First-principles data

Q: What does DFT (PBE) give for TiSiO4 [P63mc]?
A: The V/N is 20.9 Å^3/atom.

Q: What does DFT (PBEsol) give for GaAlN$_{2}$ [P3m1]?
A: The V/N is 10.9 Å^3/atom.

Q: What does SevenNet-l3i5 (machine-learned potential) give for Sn4Ge3Si5 [Cm] (+1% biaxial strain in the (100) plane)?
A: The V/N is 27.6 Å^3/atom.

Q: What does DFT (PBE) give for LuH2Cl [P6/mmm]?
A: The V/N is 15.5 Å^3/atom.

Q: What does rSCAN give for wurtzite InAs [P63mc]?
A: The V/N is 28.4 Å^3/atom.
When InAs (F-43m) is measured, the volume is 27.79 Å³/atom (diffraction).

Q: What does PET-OMat-S (machine-learned potential) give for Mn$_{2}$SnS$_{4}$ [Cmmm] (biaxial ε$_{∥}$ = +2.4%, (001) plane)?
A: The V/N is 20.9 Å^3/atom.

Task: estimate the SevenNet-l3i5 (machine-learned potential) result for CaCd$_{2}$ZnO$_{4}$ [P3m1].
Answer: V/N 16.1 Å^3/atom

Q: What does DFT (PBEsol) give for LiCuIn$_{2}$Te$_{4}$ [I$\bar{4}$] (biaxial ε$_{∥}$ = +3%, (001) plane)?
A: The V/N is 31.5 Å^3/atom.